First-principles data

Calculations on a (113)-oriented surface of tetragonal TaW7 (space group P4/mmm) with r2SCAN+rVV10 yield a work function of 4.6 eV.
Calculations on rhombohedral Mg2Zn3Al (space group R-3m) with r2SCAN yield a density of 4.52 g/cm3, an energy above the lowest-energy combination of other phases of 27 meV atom⁻¹, an E_coh per atom of 2.00 eV per atom and a density of states at the Fermi level of 0.31 per eV per atom.
Calculations on a (110)-oriented surface of monoclinic Ni3(PO4)(P2O7) (space group P21/c) with r2SCAN yield a surface energy per unit area of 0.6 J m-2.
With r2SCAN, we obtain for a (221)-oriented surface of orthorhombic Nb2C (space group Pbcn) a work function of 3.1 eV.
With r2SCAN+rVV10, we obtain for orthorhombic LaZn3As3 (space group Pnma) a net spin moment of 0.0 μB per atom.
With G0W0 from r2SCAN, we obtain for tetragonal Ga2SbP (space group I-42d) a hole complexity factor (G0W0) of 0.9, a minimum directional hole effective mass (G₀W₀) of 0.31 m_0, a maximum directional hole effective mass (G₀W₀) of 0.45 m_0, an assured p-type complexity factor calculated with G0W0 of 0.9 and an assured hole density-of-states effective mass (G0W0) of 0.37 m_0.
With phonons at Γ and the response to a field (r2SCAN), we obtain for orthorhombic LiGaO2 (space group Pna21) a total (electronic + ionic) dielectric constant passed to AMSET of 6.6 and a ħω_po of 81 meV.
With r2SCAN, we obtain for rhombohedral Hf2Mn3Ni (space group R-3m) a maximum on-site magnetic moment of 3.13 μ_B, a spontaneous magnetization of 0.97 T, a spin polarization ratio at the Fermi energy (absolute value) of 8 % and an energetic preference for ferromagnetism over the lowest-lying alternative ordering of 14 meV per magnetic atom.
Calculations on monoclinic Ga3Te2S2 (space group C2/m) with r2SCAN yield a volume per atom of 23 Å³ per atom.
With HSE06, we obtain for cubic CaTm2O4 (space group Fd-3m) a lattice thermal conductivity (LTC) along the highest-LTC direction, HSE06-BTE, 300 K of 14.74 W/mK.
Calculations on tetragonal MgBeSe2 (space group I-42d) with DD-r2SCANH with spin-orbit coupling yield a calculated band gap of 4.2 eV.
With r2SCAN, we obtain for alpha-cristobalite SiO2 a density of 2.32 g/cm3, an energy above the lowest-energy combination of other phases of 7 meV atom⁻¹ and an E_coh per atom of 6.46 eV per atom. When it is measured, the density is 2.3 g/cm³ (cristobalite, listed as specific gravity) and the cohesive energy is 6.4 eV per atom (α-cristobalite).
With r2SCAN, we obtain for rhombohedral Li2SrAl2Ge2 (space group R-3m) a density of 3.64 g/cm3, an energy above the lowest-energy combination of other phases of -16 meV atom⁻¹, an E_coh per atom of 3.31 eV per atom and a density of states at the Fermi level of 0.12 per eV per atom.
With HSE06, we obtain for cubic La3Sc5O12 (space group Ia-3d) a calculated band gap of 5.2 eV.
With r2SCAN, we obtain for cubic Sc4AsTe3 (space group Pm-3m) a density of 5.47 g/cm3, an energy above the lowest-energy combination of other phases of 126 meV atom⁻¹, an E_coh per atom of 4.54 eV per atom and a density of states at the Fermi level of 0.61 per eV per atom.
With r2SCAN+rVV10, we obtain for β-CdP2 (space group P43212) a volume per atom of 23 Å³ per atom. Experiment gives it a volume of 23.04 Å³/atom (diffraction).
Calculations on rhombohedral CdAlSbTe (space group R3m) (temperature: 900, carriers: electrons, doping: 19) with r2SCAN's bands with HSE06+D3's correction to the gap (with spin-orbit coupling) yield a calculated E_gap with SO coupling of 1.78 eV.
Calculations on orthorhombic Ho3As2S (space group Immm) with r2SCAN+rVV10 yield a density of 8.28 g/cm3, an energy above the lowest-energy combination of other phases of -5 meV atom⁻¹ and a density of states at the Fermi level of 0.23 per eV per atom.
Calculations on InSbTe3 (space group R3m) with rev-vdW-DF2 yield a formation energy from the elements of -0.2 eV per atom.
Calculations on a (10-10)-oriented surface of rhombohedral Y3Rh4Hg (space group R-3m) with PBEsol yield a work function of 3.5 eV.
Calculations on a (121)-oriented surface of orthorhombic ScReAl (space group Imma) with r2SCAN yield a work function of 4.0 eV.
With r2SCAN, we obtain for rhombohedral CdIrF6 (space group R-3) (remark: the magnetic order is undecided) a net spin moment of 0.1 μB per atom.
With r2SCAN+U, we obtain for MgCrTi(PO4)3 (space group R3c) a r2SCAN+U BTE phonon MFP at 50% thermal conductivity accumulation at room temperature of 51.0 nm and a four-phonon contribution to the total scattering rate of heat-carrying phonons at room temperature (BTE, r2SCAN+U) of 12.3 %.
With r2SCANh, we obtain for zinc-blende InP (space group F-43m) a calculated minimum vertical gap between the valence and conduction bands of 1.52 eV, a calculated E_gap with SO coupling of 1.49 eV, a density of 4.73 g/cm3 and an energy above the lowest-energy combination of other phases of -306 meV atom⁻¹. As measured, it has a band gap of 1.34 eV (zincblende, 300 K, direct), a band gap of 1.3 eV (p-type) and a density of 4810 kg/m³ (zincblende, 298 K).